ScGa2BP4 (#6), at a pressure of 4 GPa / PET-OMat-S (machine-learned potential) / atomic volume: 19 Å³/atom
ordered Al0.5Ga0.5N (#156) / LDA / atomic volume: 11 Å³/atom
chromium vanadium sulfide CrVS4 (#10) / PBE+D3(BJ) / atomic volume: 16 Å³/atom
CaF2-type AuIn2 / r2SCAN / atomic volume: 24 Å³/atom; vs measured: volume 22.91 Å³/atom (diffraction)
ordered SnSe0.5Te0.5 (#8), ε_[001] = -0.75%, uniaxial / rSCAN / atomic volume: 31 Å³/atom
ordered Sn0.125Ge0.875 (#156) / LAK / atomic volume: 26 Å³/atom
In3AlAs4 (Amm2) / PBE / atomic volume: 28 Å³/atom
tin tantalum molybdenum selenide SnTaMoSe6 (#156) / rev-vdW-DF2 / atomic volume: 23 Å³/atom
cubic K2SnBr6 (Fm-3m), +1.6% biaxial strain in the (001) plane / r2SCAN / atomic volume: 34 Å³/atom
HfWCSi (R3m), +1.6% biaxial strain in the (0001) plane / PET-MAD-S 1.6 (machine-learned potential) / atomic volume: 14 Å³/atom
3C-SiC (F-43m) / PW91 / atomic volume: 11 Å³/atom; vs measured: volume 10.35 Å³/atom (diffraction)
rock-salt GeS / LDA / atomic volume: 19 Å³/atom; vs measured: GeS (Pnma): volume 20.48 Å³/atom (diffraction)